compound	space group	system	experiment	method	remark	result
hexagonal Bi2Si3O9	P63/m, no. 176	at a pressure of 2 GPa	-	evGW0@PBEsol	-	computed direct band gap 5.587 eV
monoclinic HfSn3SSe7	Cm, no. 8	-0.5% uniaxial strain parallel to [010]	-	HISS	-	computed direct band gap 1.198 eV
ε-FeSi	P213	-4.5% biaxial strain in the (110) plane	unstrained FeSi (cubic FeSi (B20), P213): smallest direct gap 0.07 eV (single crystal, 7 K, spectroscopic ellipsometry)	hybrid DFT (HSE06)	-	computed direct band gap 1.421 eV; median photon energy hν for optical transitions 4.805 eV; E(ε) − E(0) 87.46 meV atom⁻¹; average in-plane stress (σxx + σyy)/2 (tensile > 0) -31.79 GPa
rock-salt YN	Fm-3m	-0.5% biaxial strain in the (111) plane	unstrained YN (Fm-3m): smallest direct gap 1.45 eV (powder, optical absorption edge)	revTPSS	doubtful: the gap is so narrow that the bands may be crossed or inverted	computed direct band gap 0.519 eV
orthorhombic ZrAl2PbO6	Amm2, no. 38	-	-	CAM-B3LYP	-	computed direct band gap 7.781 eV; median photon energy hν for optical transitions 12.42 eV
monoclinic C4H9PO4S	Pc, no. 7	-	-	HSE06+D3	-	computed direct band gap 5.491 eV
rhombohedral LiH3N3C3S3Cl	R3m, no. 160	-	-	DFT-PBEsol	-	computed direct band gap 1.901 eV
2H β-CuCNS	-	shear strain of +1.12% between the [0001] and [11-20] directions	CuCNS (rhombohedral beta-CuCNS, R3m): smallest direct gap 3.84 eV (film, UV-vis absorption)	DD-r2SCANH	-	computed direct band gap 4.205 eV